Computed values

Measurements on ZnO (P63mc) find a highest zone-centre phonon of 552 cm⁻¹ (the silent B1 mode, at 10 K, by inelastic neutron scattering, on a single crystal).
Task: estimate the DFT (PBEsol) result for zinc oxide (remark: without LO-TO splitting).
Answer: highest Γ-point phonon frequency 530 1/cm

Task: estimate the PET-MAD-S 1.6 (machine-learned potential) result for cubic Li2MgSn intermetallic (space group Fm-3m, #225) (at the lattice parameters of Li2MgPb) (remark: without LO-TO splitting).
Answer: highest Γ-point phonon frequency 321 1/cm

Task: estimate the MACE-MPA-0 (machine-learned potential) result for monoclinic calcium scandium zirconium oxide CaSc2ZrO6 (space group P21/c, #14) (remark: without LO-TO splitting).
Answer: highest Γ-point phonon frequency 720 1/cm

Task: estimate the GFN1-xTB (tight binding) result for tetragonal B4SbAs2P (space group P-42m, #111) (remark: without LO-TO splitting).
Answer: highest Γ-point phonon frequency 748 1/cm